| formula | space group | case | experiment | method | volume [Å³/atom] |
|---|---|---|---|---|---|
| Ni3Pd3Ga2 | Pmmm, #47 | - | - | PBEsol | 12.8 |
| AuIF6 | Fm-3m | - | - | PET-MAD-S 1.6 (machine-learned potential) | 21.3 |
| BaAgNiAl5 | C2, #5 | - | - | MACE-MPA-0 (machine-learned potential) | 19.6 |
| TaNb2Si6 | I212121 | I212121 order with 33% unlike pairs | - | PET-MAD-S 1.6 (machine-learned potential) | 14.4 |
| MgHg3STe3 | R3m, #160 | - | - | PBEsol | 32.0 |
| Y3PdNiCuSi3 | P-6, #174 | - | - | HSE06 | 17.7 |
| CdS | R3m, #160 | +3% uniaxial strain along [1-100] | unstrained CdS (F-43m): volume = 24.81 Å³/atom (diffraction) | HSE06 | 25.8 |
| K2SnAs2 | Ibam, #72 | -1.6% uniaxial strain along [010] | - | PBEsol | 33.1 |
| Ba2TlNbO6 | I4/m, #87 | - | - | MACE-MPA-0+D3(BJ) (machine-learned potential) | 15.4 |
| C6HCl2N3O6 | C2, #5 | at 1.5 GPa | - | rVV10 | 12.3 |
| Ag2HgSiSe4 | I-42m | - | - | PBEsol | 25.1 |
| W2TiMoS8 | P3m1, #156 | +0.8% biaxial strain in the (0001) plane | - | r2SCAN+rVV10 | 18.6 |
| Pd6AuCu2Sn3 | Pmmm, #47 | - | - | SevenNet-0 (machine-learned potential) | 16.3 |
| Hg3Zn4S5Se2 | R3m | - | - | PBEsol | 22.6 |
| alpha-Al4SiC4 | - | at 1.5 GPa | Al4SiC4 (P63mc) at ambient pressure: volume = 11.20 Å³/atom (298 K, diffraction) | PET-OMAD-S+D3(BJ) (machine-learned potential) | 10.9 |
| HfSiTe | P4/nmm | - | volume = 21.84 Å³/atom (diffraction) | PET-MAD-S 1.6 (machine-learned potential) | 22.6 |